Simulation summary

Formula  Space group  Case  experiment  Functional  Remark  Result
HFeO$_{2}$  #2  P = 6 GPa  HFeO2 (Cmc21) at ambient pressure: volume 9.31 Å³/atom (diffraction)  PBEsol  -  volume 8.2 Å3/atom
ordered Sc$_{0.875}$Al$_{0.125}$N  #42  -  -  PBEsol  -  E$_{form}$ -1.82 eV/atom
NiPtS$_{2}$  #47  -  -  SevenNet-l3i5 (machine-learned potential)  -  volume 17.5 Å3/atom
ferroelectric lithium niobate  #161  +3% equibiaxial strain in (0001)  unstrained LiNbO3 (R3c): optical gap 3.8 eV (single crystal, approximate, absorption edge at 330 nm)  PBEsol  -  calculated VBM–CBM gap 3.17 eV
AgGaSSe  -  sheet, on the lattice of InGaSSe  -  BLYP  doubtful  vacuum work function 4.82 eV
Zr$_{2}$TiO$_{6}$  #71  P = 1.5 GPa  -  r2SCANh  -  calculated VBM–CBM gap 2.97 eV
K4CdP2  R-3m  -  highest zone-centre phonon 355 cm⁻¹ (powder, far-infrared absorption)  r2SCAN  without LO-TO splitting  highest-frequency Γ mode without LO–TO splitting 345 cm^-1
half-Heusler NiHfSi  -  -1.5% equibiaxial strain in (001)  -  LDA  doubtful  average electron effective mass 0.63 m0